{"compound": "WTiSSe3", "space_group": "P3m1", "method": "GFN1-xTB (tight binding)", "single-crystal elastic constant C33 [GPa]": 79.00, "single-crystal elastic constant C44 [GPa]": 1.94}
{"compound": "Cl2 Ge1", "space_group": "P-3m1", "method": "rVV10", "single-crystal elastic constant C33 [GPa]": 24.06, "single-crystal elastic constant C44 [GPa]": 8.05}
{"compound": "HfTi2N2O", "space_group": "I4mm", "method": "PBEsol", "single-crystal elastic constant C33 [GPa]": 485.2, "single-crystal elastic constant C44 [GPa]": 86.73, "Poisson's ratio (Voigt–Reuss–Hill average)": 0.282, "polycrystalline longitudinal sound velocity [km s⁻¹]": 7.118, "aggregate shear-wave velocity VS [km s⁻¹]": 3.924, "θD^el [K]": 600.1}
{"compound": "BaSrSbCl", "space_group": "P4/mmm", "system": "on the lattice of BaSrAsCl", "method": "PBEsol", "single-crystal elastic constant C33 [GPa]": 146.4, "single-crystal elastic constant C44 [GPa]": 8.35, "Poisson's ratio (Voigt–Reuss–Hill average)": 0.314}
{"compound": "YMnC", "space_group": "P4/nmm", "method": "PBEsol", "single-crystal elastic constant C33 [GPa]": 136.7, "single-crystal elastic constant C44 [GPa]": 38.27, "Poisson's ratio (Voigt–Reuss–Hill average)": 0.298, "polycrystalline longitudinal sound velocity [km s⁻¹]": 5.474, "aggregate shear-wave velocity VS [km s⁻¹]": 2.937, "θD^el [K]": 400.8}
{"compound": "Cu2GaScO4", "space_group": "P-3m1", "method": "PBEsol", "single-crystal elastic constant C33 [GPa]": 440.5, "single-crystal elastic constant C44 [GPa]": 22.89}
{"compound": "BaZrO2Se", "space_group": "P4/mmm", "method": "PBEsol", "single-crystal elastic constant C33 [GPa]": 175.1, "single-crystal elastic constant C44 [GPa]": 34.41, "Poisson's ratio (Voigt–Reuss–Hill average)": 0.258, "polycrystalline longitudinal sound velocity [km s⁻¹]": 5.715, "aggregate shear-wave velocity VS [km s⁻¹]": 3.263, "θD^el [K]": 402.6}
{"compound": "N5 Nb1 Ta4", "space_group": "P-6m2", "method": "PBEsol", "single-crystal elastic constant C33 [GPa]": 849.3, "single-crystal elastic constant C44 [GPa]": 251.3, "Poisson's ratio (Voigt–Reuss–Hill average)": 0.214, "polycrystalline longitudinal sound velocity [km s⁻¹]": 7.092, "aggregate shear-wave velocity VS [km s⁻¹]": 4.277, "θD^el [K]": 640.3}
{"compound": "Ba1 S2 Sn1", "space_group": "R-3m", "method": "PBEsol", "single-crystal elastic constant C33 [GPa]": 77.94, "single-crystal elastic constant C44 [GPa]": 40.91, "Poisson's ratio (Voigt–Reuss–Hill average)": 0.288, "polycrystalline longitudinal sound velocity [km s⁻¹]": 4.310, "aggregate shear-wave velocity VS [km s⁻¹]": 2.353, "θD^el [K]": 256.8, "lab value": "Ba1 S2 Sn1 (monoclinic, P21/c): Debye temperature = 198 K (powder, calorimetric, heat capacity)"}
{"compound": "Hg1 S2 Zn1", "space_group": "R3m", "system": "lattice fixed to that of CdZnS2", "method": "PBE", "single-crystal elastic constant C33 [GPa]": 112.6, "single-crystal elastic constant C44 [GPa]": 19.43, "Poisson's ratio (Voigt–Reuss–Hill average)": 0.347, "polycrystalline longitudinal sound velocity [km s⁻¹]": 3.902, "aggregate shear-wave velocity VS [km s⁻¹]": 1.889, "θD^el [K]": 221.6}
{"compound": "Al1 In2 P3", "space_group": "P3m1", "method": "PBE", "single-crystal elastic constant C33 [GPa]": 130.8, "single-crystal elastic constant C44 [GPa]": 31.02, "Poisson's ratio (Voigt–Reuss–Hill average)": 0.273, "Vickers hardness (empirical model) [GPa]": 5.341, "polycrystalline longitudinal sound velocity [km s⁻¹]": 5.357, "aggregate shear-wave velocity VS [km s⁻¹]": 2.991}
{"compound": "Ba2 Hf1 O6 Zr1", "space_group": "P4/mmm", "method": "r2SCAN", "single-crystal elastic constant C33 [GPa]": 329.1, "single-crystal elastic constant C44 [GPa]": 94.81}
{"compound": "defect chalcopyrite CdIn2Se4", "method": "PBEsol", "single-crystal elastic constant C33 [GPa]": 42.94, "single-crystal elastic constant C44 [GPa]": 22.81, "Poisson's ratio (Voigt–Reuss–Hill average)": 0.274, "polycrystalline longitudinal sound velocity [km s⁻¹]": 2.998, "aggregate shear-wave velocity VS [km s⁻¹]": 1.672, "θD^el [K]": 182.1}
{"compound": "B2 N1 P1", "space_group": "P-6m2", "method": "rVV10", "single-crystal elastic constant C33 [GPa]": 33.41, "single-crystal elastic constant C44 [GPa]": 7.94}
{"compound": "Ca1 P1 S1 Y1", "space_group": "P4/mmm", "method": "PBEsol", "single-crystal elastic constant C33 [GPa]": 171.5, "single-crystal elastic constant C44 [GPa]": 42.03}
{"compound": "Cd1 Te3 Zn2", "space_group": "P3m1", "method": "r²SCAN+D3(BJ)", "single-crystal elastic constant C33 [GPa]": 91.43, "single-crystal elastic constant C44 [GPa]": 17.72, "Poisson's ratio (Voigt–Reuss–Hill average)": 0.312, "polycrystalline longitudinal sound velocity [km s⁻¹]": 3.616, "aggregate shear-wave velocity VS [km s⁻¹]": 1.889, "θD^el [K]": 202.7}